Computed values

1. ReAg2Cl6 in R-3, neutral missing silver atom (VAg), calculated in a cell of 36 atoms: DFT-PBE (remark: not the ground state) total spin moment per cell 11 μB, max. atomic spin moment m_s 2.363 μB
2. B3 AlSb: DFT-PBEsol (remark: doubtful) average high-frequency dielectric constant 11.99 [experimental value: electronic permittivity = 10.24]
3. SiSe2 in Ibam, neutral missing selenium atom (VSe), Si-rich case, periodic cell with 48 atoms: SevenNet-l3i5+D3(BJ) (machine-learned potential) E_form 1.7 eV
4. PtNiSi in F-43m: DFT-PBE bulk elastic modulus 187 GPa
5. Zr2CSi in Pmc2_1: DFT-PBEsol ΔE_f -0.5 eV/atom
6. Hf2ZrTa3N6 in P-62m: DFT-PBE D_calc 13.22 g/cc, ⟨d_NN⟩ 2.224 angstrom, cell parameter a 5.288 angstrom, unit cell dimension c 5.577 angstrom, average distance from Zr to its 6 nearest neighbors 2.296 angstrom, average distance from Hf to its 6 nearest neighbors 2.278 angstrom
7. MgZnSe2 in R-3m, neutral Zn vacancy, 28-atom cell: DFT-PBE theoretical largest energy gap near the Fermi level 0.784 eV, theoretical E_LUMO − E_HOMO 0.000 eV
8. ordered In0.625Sc0.375N in Cmm2, substitutional zinc on the indium site (ZnIn) (site 3 of 4), x_Zn = 20%: DFT-PBEsol (remark: doubtful) total spin moment per cell 0.200 μB, max. atomic spin moment m_s 0.045 μB
9. AuTlSe2 in I-4m2, (100) surface plane, film 3.7 angstroms in thickness: DFT-PBEsol (remark: doubtful: the cells may differ in a second way, such as a distortion that only some of them made, so their differences needn't come from the stated change) γ_surf 0.3 J m-2
10. ordered In0.4Ga0.6P0.6As0.4 in Cm, neutral missing phosphorus atom (VP) (next to 1 Ga and 3 In), calculated in a cell of 30 atoms: DFT (LDA) (remark: doubtful) total spin moment per cell 0.000 μB, max. atomic spin moment m_s 0.000 μB
11. InAlO3 in R3m, substitutional germanium on the indium site (GeIn), x_Ge = 25%: SCAN theoretical largest energy gap near the Fermi level 2.580 eV, theoretical E_LUMO − E_HOMO 0.000 eV
12. fluorite-type SrF2, (311) surface plane, film 13.9 angstroms in thickness: DFT-PBEsol ⟨d_NN⟩ 2.395 angstrom, extent of the slab's atomic coordinates along the surface normal 12.90 angstrom, shortest interatomic distance 2.252 angstrom
13. HfSn3S8 in P1, neutral missing tin atom (VSn) (site 2 of 3), calculated in a cell of 24 atoms: PBE+D3(BJ) average nearest-neighbor outward relaxation at the defect site -0.352 angstrom, max. displacement of host atoms 2.006 angstrom
14. LaAu in Cmcm, (010) surface plane, film 22.7 angstroms in thickness: DFT-r2SCAN ⟨d_NN⟩ 3.146 angstrom, extent of the slab's atomic coordinates along the surface normal 20.34 angstrom, shortest interatomic distance 3.088 angstrom
15. TaW3Se8 in Pmm2, neutral missing tungsten atom (VW) (site 3 of 3), calculated in a cell of 24 atoms: optB88-vdW density of states N(E) averaged over approximately E_F ± 0.4 eV 0.271 states/eV per atom
16. IrO2 in P4_2/mnm: DFT-r2SCAN cell parameter a 4.488 angstrom, unit cell dimension c 3.161 angstrom [experimental value: a = 4.49, c = 3.14 Å (rutile)]